{"compound": "orthorhombic PbTi2O5", "space_group": "Pmmn", "system": "at 6 GPa", "method": "PBEsol", "remark": "without LO-TO splitting", "highest Γ-point phonon frequency [cm⁻¹]": 762}
{"compound": "orthorhombic In2SnTeO8", "space_group": "Cmmm", "system": "at 4 GPa", "method": "r2SCANh", "calculated direct gap E_g,dir [eV]": 2.573}
{"compound": "monoclinic ordered Sn0.5Ge0.5S", "space_group": "Cm", "method": "PBEsol", "⟨d⟩ from the S site to its 6 NNs [Å]": 2.785}
{"compound": "orthorhombic Cs3TaS2Po2", "space_group": "Fmm2", "method": "PBEsol", "remark": "doubtful", "m_h* (harmonic average over directions) [m0]": 0.947}
{"compound": "rhombohedral NaLi2BiBr6", "space_group": "R-3", "method": "r2SCAN", "remark": "without LO-TO splitting", "highest Γ-point phonon frequency [cm⁻¹]": 251}
{"compound": "triclinic ZnIn3PTe4", "space_group": "P1", "method": "PET-OMat-S+D3(BJ) (machine-learned potential)", "remark": "without LO-TO splitting", "highest Γ-point phonon frequency [cm⁻¹]": 320}
{"compound": "tetragonal Zr2TiCu", "space_group": "P4/mmm", "system": "+3% biaxial strain in the (100) plane", "method": "r2SCAN", "electronic density of states near the Fermi level (within about 0.2 eV) [states/eV per atom]": 0.775, "average Fermi velocity [10⁵ m/s]": 2.781, "strain energy per atom [meV atom⁻¹]": 19.92, "avg. in-plane stress (+ = tension) [GPa]": 5.377}
{"compound": "orthorhombic ordered Hg0.25Mg0.75S0.25Te0.75", "space_group": "Amm2", "method": "r2SCAN", "lowest q = 0 optical phonon frequency ν_opt (minus sign if imaginary) [cm⁻¹]": 11.14}
{"compound": "orthorhombic ordered W0.25Mo0.75", "space_group": "Cmmm", "method": "rev-vdW-DF2", "calculated band gap E_g [eV]": 0.00}
{"compound": "Mo3N", "space_group": "P-6m2", "method": "r2SCAN", "lowest q = 0 optical phonon frequency ν_opt (minus sign if imaginary) [cm⁻¹]": -44.02}
{"compound": "rhombohedral PbB2HfO6", "space_group": "R-3", "method": "HSE06", "cell volume per atom [A^3/atom]": 12.4}
{"compound": "fluorite-type nickel disilicide", "method": "PBEsol", "cell volume per atom [A^3/atom]": 13.0, "experiment": "volume 13.17 Å³/atom (diffraction)"}
{"compound": "orthorhombic ordered ZnSe0.2Te0.8", "space_group": "Imm2", "method": "Stillinger-Weber (force field)", "lowest q = 0 optical phonon frequency ν_opt (minus sign if imaginary) [cm⁻¹]": 51.80}
{"compound": "2H-tungsten diselenide", "method": "PET-OMAD-S+D3(BJ) (machine-learned potential)", "average κ_L at 300 K [W m⁻¹ K⁻¹]": 43.45, "lattice thermal conductivity perpendicular to the c axis at 300 K [W m⁻¹ K⁻¹]": 62.53, "lattice contribution to the c-axis thermal conductivity at 300 K [W m⁻¹ K⁻¹]": 5.290, "average lattice thermal conductivity of the isotopically pure crystal at 300 K [W m⁻¹ K⁻¹]": 47.84, "experiment": "thermal conductivity 40 W/(m K) (in the basal plane, 295 K, time-domain thermoreflectance), thermal conductivity 2.45 W/(m K) (along c, 295 K, time-domain thermoreflectance)"}
{"compound": "tetragonal Sc2PtPd", "space_group": "P4/mmm", "method": "LDA", "electronic density of states near the Fermi level (within about 0.2 eV) [states/eV per atom]": 0.629, "average Fermi velocity [10⁵ m/s]": 6.134}
{"compound": "orthorhombic AlB2PAs2", "space_group": "Imm2", "system": "at 10 GPa", "method": "r2SCAN", "d_max from P to its first coordination shell [Å]": 1.937, "(V − V_0)/V_0 [%]": -7.045}
{"compound": "monoclinic SrS2 (strontium disulfide)", "space_group": "C2/c", "method": "LDA", "calculated band gap E_g [eV]": 1.14, "experiment": "SrS2 (C2/c): band gap 2.47 eV (nanostructure, diffuse reflectance)"}
{"compound": "alpha-cristobalite silicon dioxide", "system": "+1% uniaxial strain along [001]", "method": "r2SCAN", "cell volume per atom [A^3/atom]": 14.5, "experiment": "unstrained SiO2 (P41212): volume 14.27 Å³/atom (296 K, diffraction)"}
{"compound": "tetragonal GaAl2As3", "space_group": "I-4m2", "system": "-2% uniaxial strain along [001]", "method": "PBE0", "remark": "doubtful: the k-mesh, or the interpolation on it, may be too coarse", "calculated direct gap E_g,dir [eV]": 2.558}
{"compound": "SrLuPt2Ga2", "space_group": "P-3m1", "method": "HSE06", "formation energy from the elements [eV atom⁻¹]": -1.06}
{"compound": "trigonal TaNbInC", "space_group": "P-3m1", "method": "WC", "electronic density of states near the Fermi level (within about 0.2 eV) [states/eV per atom]": 0.438}
{"compound": "WNb", "space_group": "Fd-3m", "method": "HSE06", "calculated band gap E_g [eV]": 0.00}
{"compound": "hexagonal HfSe", "space_group": "P6_3/mmc", "method": "PET-MAD-S 1.6 (machine-learned potential)", "cell volume per atom [A^3/atom]": 19.2}
{"compound": "trigonal Na2TiCl6 (sodium hexachlorotitanate)", "space_group": "P-3m1", "method": "PET-OMat-S (machine-learned potential)", "remark": "doubtful: it relaxed to a cell whose proportions differ from the given one's by over 8%", "cell volume per atom [A^3/atom]": 30.3}
{"compound": "3R-NbSe2", "space_group": "R3m", "method": "rVV10", "electronic density of states near the Fermi level (within about 0.4 eV) [states/eV per atom]": 0.757, "highest Γ-point phonon frequency of the simulation cell [cm⁻¹]": 266.2}
{"compound": "HfZrB4", "space_group": "Pmmm", "method": "r2SCAN+SOC", "electronic density of states near the Fermi level (within about 0.2 eV) [states/eV per atom]": 0.090}
{"compound": "tetragonal InB3P2Sb2", "space_group": "P-4m2", "method": "HSE06", "θ_D from elastic constants [K]": 483.9}
{"compound": "10H-zinc sulphide", "system": "+1.5% biaxial strain in the (11-20) plane", "method": "r2SCAN", "remark": "without LO-TO splitting", "highest Γ-point phonon frequency [cm⁻¹]": 334, "experiment": "unstrained ZnS (F-43m): highest zone-centre phonon 278 cm⁻¹ (at 16 K, by Raman scattering)"}
{"compound": "tetragonal MoIr", "space_group": "P4/mmm", "method": "PBEsol", "cell volume per atom [A^3/atom]": 14.5, "experiment": "MoIr (Pmma): volume 14.64 Å³/atom (diffraction)"}
{"compound": "orthorhombic Ni2PdInSn2", "space_group": "Imma", "method": "PBEsol", "polycrystalline longitudinal elastic wave velocity v_l [km/s]": 4.639, "transverse sound velocity v_t of the polycrystalline aggregate [km/s]": 2.387, "θ_D from elastic constants [K]": 304.0}
{"compound": "rhombohedral SrC6", "space_group": "R-3m", "method": "HSEsol", "bulk modulus K [GPa]": 157}
{"compound": "triclinic Bi2In2S3O3", "space_group": "P1", "method": "PBEsol", "cell volume per atom [A^3/atom]": 20.2}